LDA gives a 2D slab of SnCuO₂ (P4mm) (2L) (remark: doubtful) an electronic density of states near the Fermi level (within about 0.2 eV) of 0.368 states/eV per atom. LDA gives a 2D slab of MoSeTe (C2/m) (2L) an IP of 5.15 eV. HSE06@PBE gives the (001) tetragonal MgH₂ surface (15.0-Å-thick slab) an IP of 6.18 eV. vdW-DF-cx predicts that the (010) surface of LiLa2TaO6 (P21/c) (5.8 Å film) (remark: doubtful: it includes the strain energy of another functional's geometry) has a specific surface energy of 1.41 J/m^2. PBEsol predicts that calcite-type MnCO₃ has a maximum site-projected spin moment of 4.450 μ_B. Measurements on it find an ordered moment of 5 μB (calcite, for Mn). PBE+D3 predicts that a nitrogen substitutional on oxygen (site 3 of 6) in Zn₅MgO₆ (P3m1) (x_N = 5.56%) has a net μ_spin per cell of 1 μ_B and a maximum site-projected spin moment of 0.671 μ_B. PBE+D3(BJ) predicts that the (11-20) GaInSbAs surface (R3m) (4.4-Å-thick slab) has an E_vac − E_CBM of 3.65 eV. r2SCAN gives Ga substituting for Si (site 2 of 2) in kyanite (Al2SiO5) (P-1) (1 in 4) a net μ_spin per cell of 1 μ_B and a maximum site-projected spin moment of 0.417 μ_B. r²SCAN+SOC predicts that NbTaN₂ (P-6m2) has an electronic density of states at the Fermi level N(EF) of 0.167 states/eV per atom and a mean Fermi speed of 4.506 10⁵ m/s. PBEsol predicts that the (0001) surface of Fe2Ni (P-3m1) (9.7 Å film) has a mean nearest-neighbor separation of 2.357 Å, a geometric slab thickness excluding atomic radii of 8.657 Å and a minimum distance between any two atoms of 2.294 Å. PBEsol gives a germanium substitutional on nitrogen in GaN (I-4m2) (doped at 1 in 16, biaxially strained by -2.4% in the (001) plane) (remark: doubtful: the moment doesn't fit the electron count, so bands are partly filled on this k-mesh) a net μ_spin per cell of 0.775 μ_B and a maximum site-projected spin moment of 0.102 μ_B. PBEsol predicts that NbTa₂N₃ (P-62m) has a volume of 11.2 Å³ per atom. WC gives the (100) NiHfSi₂ surface (Pmn2₁) (5.7-Å-thick slab) (remark: doubtful: it includes the strain energy of another functional's geometry) a specific surface energy of 1.71 J/m^2. HSE06@PBE gives the (11-20) ZnMgO₂ surface (R3m) (4.9-Å-thick slab) an IP of 6.94 eV. HSE06@PBE predicts that anatase-type ZrO₂ has a calculated Eg^dir of 6.086 eV. Measurements on ZrO2 (monoclinic, P21/c) find a smallest direct gap of 5.3 eV (electron energy loss spectroscopy). PBEsol predicts that the (100) MgSiO₃ surface (C2/m) (12.6-Å-thick slab) has a calculated Eg^dir of 4.504 eV. Measurements on bulk MgSiO3 (enstatite, Pbca) find a band gap of 8.8 eV (300 K, normal-incidence specular reflectance). LDA gives a 2D slab of NbS₂ (R-3m) (2L) an electronic density of states near the Fermi level (within about 0.2 eV) of 0.570 states/eV per atom. r2SCAN predicts that Ti₄GeSi₇ (C2) has a lattice constant a of 8.561 Å, a cell length b of 8.283 Å and a c lattice constant of 4.811 Å. LDA predicts that the neutral silicon vacancy (next to 3 C) in Si₃C (R-3m) (32-site supercell) has an electronic density of states near the Fermi level (within about 0.4 eV) of 0.236 states/eV per atom. PBEsol predicts that an antimony substitutional on germanium (site 1 of 3) in Si₃Ge₃N₈ (Pm) (1 in every 6 substituted) (remark: doubtful) has a net μ_spin per cell of 0.499 μ_B and a maximum site-projected spin moment of 0.101 μ_B. r2SCAN gives PtPd₃GeSi₃ (Pm) (remark: doubtful: it includes the strain energy of another functional's geometry) a ΔE_mix vs. Pm Pt₄GeSi₃ and Pm Pd₄GeSi₃ of -8.796 meV per atom. PBEsol gives PbSiC₂ (R3m) a lattice constant a of 3.388 Å, a c lattice constant of 16.85 Å, a volumetric mass density of 7.710 g/cm3, a mean nearest-neighbor separation of 1.970 Å and a minimum distance between any two atoms of 1.840 Å. PBE+D3(BJ) predicts that a zinc substitutional on aluminum (site 2 of 3) in Al₃Mg₅ (Amm2) (1 in every 24 substituted) has an electronic density of states near the Fermi level (within about 0.4 eV) of 0.407 states/eV per atom. SevenNet-l3i5 (machine-learned potential) predicts that the (100) β-Ga₂O₃ surface (C2/m) (11.9-Å-thick slab) has a specific surface energy of 0.44 J/m^2.